Compound	Space group	Case	Functional	Remark	Vacuum work function [eV]	expt.
Hg₂K(110) surface	#74	10.8 Å film	PBEsol	-	2.83	-
Pd2PtCo3O6	C2/m	(100) surface, 19.0 Å film	LDA	-	5.71	-
zinc tin antimonide(001) surface	#115	4.7 Å film	PBE+D3(BJ)	doubtful	4.40	-
simple cubic germanium(001) surface	#221	10.8 Å film	RPBE	-	3.94	Ge (diamond, Fd-3m): work function = 4.7 eV ((001) face, UPS)
TaSi2	I4/mmm	(001) surface, 16.3 Å film	PBEsol	-	4.20	TaSi2 (P6222): work function = 4.71 eV (298 K)
rock-salt yttrium nitride(110) surface	-	5.2 Å film	SCAN	-	2.78	-
NbTaC(112̄0) surface	#156	6.2 Å film	PBE	-	3.46	-
Al₂YSi₂(112̄0) surface	#164	6.3 Å film	WC	-	4.08	-
Ga₂Li₃(0001) surface	#166	13.8 Å film	PBEsol	-	4.34	-
Al₂AgCo(110) surface	#123	4.0 Å film	vdW-DF-C09	doubtful	4.45	-
L12 Ir₃Zr(111) surface	-	6.9 Å film	LDA	-	4.85	-
ThCr2Si2-type BaRh2As2	I4/mmm	(101) surface, 3.8 Å film	rev-vdW-DF2	-	4.29	-